Simulation summary

1. GaAl$_4$AsSb$_4$ (R3m): DFT-PBEsol formation energy from the elements -0.14 eV/atom
2. Hf$_3$TaO (Pm$\bar{3}$m), ε_[110] = +4.5%, uniaxial: OFR2 DOS within ~0.2 eV of E$_F$ 0.535 states/eV per atom, strain energy E$_s$ 21.72 meV/atom, longitudinal stress in uniaxial tension (+) or compression (−) 9.024 GPa
3. YPtInAl$_4$ (P4/mmm): r²SCAN+SOC volume per atom 19.1 Å^3/atom
4. La$_2$Pd$_2$O$_3$N (Fmmm): r²SCAN+rVV10 DOS within ~0.2 eV of E$_F$ 0.203 states/eV per atom
5. Sn$_5$GeSi$_4$C$_2$ (Cm), biaxial ε$_∥$ = +1%, (001) plane: DFT-PBEsol volume per atom 21.8 Å^3/atom
6. ScZnGaAl (Pmmm): DFT-PBEsol K$_0$ 91 GPa
7. CaRuCdH6 (Cm), on the lattice of BaRuCdH6: DFT-HSE06 calculated E$_g$^dir 2.636 eV
8. CuNb$_2$Sb$_3$ (P$\bar{4}$m2), ε_[001] = -1.5%, uniaxial: DFT-HSE06 (remark: without LO-TO splitting) ω$_{max}$(Γ) 240 cm⁻¹
9. Rb$_2$CuAgZn$_2$Se$_4$ (C2/m), ε_[100] = -2.4%, uniaxial: DFT-r2SCAN volume per atom 26.6 Å^3/atom
10. ottemannite (tin sesquisulfide) (Pnma), ε_[010] = +0.5%, uniaxial: DFT-r2SCAN volume per atom 24.9 Å^3/atom [observed: unstrained Sn2S3 (Pnma): volume 23.28 Å³/atom (diffraction)]
11. InAl2As2Sb (P3m1): SevenNet-0 (machine-learned potential) volume per atom 27.7 Å^3/atom
12. Li$_2$AuAs (Cmcm): rSCAN calculated band-gap energy 0.00 eV
13. YNaSSe (Cmm2), on the lattice of YAgSSe: DFT-r2SCAN calculated band-gap energy 2.38 eV
14. Zr$_3$Ge (Pm$\bar{3}$m): DFT-r2SCAN formation energy from the elements -0.40 eV/atom
15. ZrPbO$_4$ (I$\bar{4}$m2): DFT-PBEsol VRH shear modulus G 23.53 GPa, aggregate Young's modulus Y (VRH) 67.08 GPa, c$_{11}$ 241.8 GPa, c$_{12}$ 90.39 GPa, c$_{13}$ 123.1 GPa
16. Mg2NiAu4 (I4/mmm): DFT-PBEsol intrinsic resistivity at 300 K 13.5 micro-ohm cm
17. TaMoSi (P$\bar{6}$2m): DFT-HSE06 frequency of the lowest Γ-point optical mode (negative values denote imaginary frequencies) 96.44 cm⁻¹
18. CoSn$_2$ (cobalt distannide) (Fm$\bar{3}$m), biaxial ε$_∥$ = -1%, (001) plane: DFT-r2SCAN (remark: without LO-TO splitting) ω$_{max}$(Γ) 192 cm⁻¹
19. CuTeF6 (Fm-3m): SevenNet-0 (machine-learned potential) formation energy from the elements -1.81 eV/atom
20. NaLiSeO$_4$ (I$\bar{4}$): DFT-PBEsol volume per atom 15.0 Å^3/atom
21. SrHgO2 (P63/mmc): DFT-r2SCAN (remark: doubtful: two programs disagree under PBEsol) average nearest-neighbor distance 2.104 Å
22. CaRuO$_4$ (I4$_1$/a): DFT-HSE06 formation energy from the elements -1.59 eV/atom
23. Rb$_2$TlSbO$_4$ (Imm2), lattice parameters set to Rb$_2$TlPO$_4$ values: DFT-r2SCAN average nearest-neighbor distance 2.108 Å, mean distance d$_{avg}$ of the 4 nearest atoms from the Sb site 1.865 Å
24. CaIr$_2$SiGe (I4mm): optPBE-vdW DOS within ~0.2 eV of E$_F$ 0.279 states/eV per atom